Simulation summary

With an estimate of Ce³⁺'s light (r²SCAN+U ΔSCF and a learned potential's force constants, scaled to measurement), we obtain for KYP2O7 [P21/m] a predicted energy of the 5d–4f luminescence of Ce³⁺ of 3.79 eV.
Calculations on Ba4NaB10O18ClF2 [P2_1/c] with an estimate of Ce³⁺'s light (r²SCAN+U ΔSCF and a learned potential's force constants, scaled to measurement) yield a predicted energy of the 5d–4f luminescence of Ce³⁺ of 3.92 eV.
With an estimate of Ce³⁺'s light (r²SCAN+U ΔSCF and a learned potential's force constants, scaled to measurement), we obtain for elpasolite cesium sodium gadolinium chloride a predicted energy of the 5d–4f luminescence of Ce³⁺ of 3.47 eV.
Calculations on Sr3B2S6 [R-3c] with an estimate of Ce³⁺'s light (r²SCAN+U ΔSCF and a learned potential's force constants, scaled to measurement) yield a predicted energy of the 5d–4f luminescence of Ce³⁺ of 2.79 eV.
With an estimate of Ce³⁺'s light (r²SCAN+U ΔSCF and a learned potential's force constants, scaled to measurement), we obtain for Li2SrSiO4 (lithium strontium orthosilicate) [P3_121] a predicted energy of the 5d–4f luminescence of Ce³⁺ of 3.07 eV.
With an estimate of Ce³⁺'s light (PBEsol ΔSCF and a learned potential's force constants, scaled to measurement), we obtain for Ga2Mg2BaN4 [Cm] a predicted energy of the 5d–4f luminescence of Ce³⁺ of 2.46 eV.
With an estimate of Ce³⁺'s light (r²SCAN+U ΔSCF and a learned potential's force constants, scaled to measurement), we obtain for Ca2PN3 [Cmce] a predicted energy of the 5d–4f luminescence of Ce³⁺ of 2.08 eV.
Calculations on LuYO4 [Cm] with an estimate of Ce³⁺'s light (r²SCAN+U ΔSCF and a learned potential's force constants, scaled to measurement) yield a predicted energy of the 5d–4f luminescence of Ce³⁺ of 2.46 eV.
With an estimate of Ce³⁺'s light (r²SCAN+U ΔSCF and a learned potential's force constants, scaled to measurement), we obtain for Ca2P2Se6 [P2_1/c] a predicted energy of the 5d–4f luminescence of Ce³⁺ of 2.49 eV.
Calculations on Ca2Al2O5 [Ima2] with an estimate of Ce³⁺'s light (PBEsol ΔSCF and a learned potential's force constants, scaled to measurement) yield a predicted energy of the 5d–4f luminescence of Ce³⁺ of 2.73 eV.
Calculations on α-lanthanum metaborate with an estimate of Ce³⁺'s light (r²SCAN+U ΔSCF and a learned potential's force constants, scaled to measurement) yield a predicted energy of the 5d–4f luminescence of Ce³⁺ of 4.27 eV.
Calculations on Ga3Sr3SbSi2O14 [P321] with an estimate of Ce³⁺'s light (PBEsol ΔSCF and a learned potential's force constants, scaled to measurement) yield a predicted energy of the 5d–4f luminescence of Ce³⁺ of 3.20 eV.
Calculations on SrLaGaO4 (strontium lanthanum gallate) [P2_12_12_1] with an estimate of Ce³⁺'s light (r²SCAN+U ΔSCF and a learned potential's force constants, scaled to measurement) yield a predicted energy of the 5d–4f luminescence of Ce³⁺ of 3.02 eV.
With an estimate of Ce³⁺'s light (r²SCAN+U ΔSCF and a learned potential's force constants, scaled to measurement), we obtain for CaSc2O4 [Pnma] a predicted energy of the 5d–4f luminescence of Ce³⁺ of 2.26 eV.
With an estimate of Ce³⁺'s light (r²SCAN+U ΔSCF and a learned potential's force constants, scaled to measurement), we obtain for La2SiO4Se [Pbcm] a predicted energy of the 5d–4f luminescence of Ce³⁺ of 3.41 eV.
With an estimate of Ce³⁺'s light (r²SCAN+U ΔSCF and a learned potential's force constants, scaled to measurement), we obtain for δ′-strontium metasilicate a predicted energy of the 5d–4f luminescence of Ce³⁺ of 3.54 eV.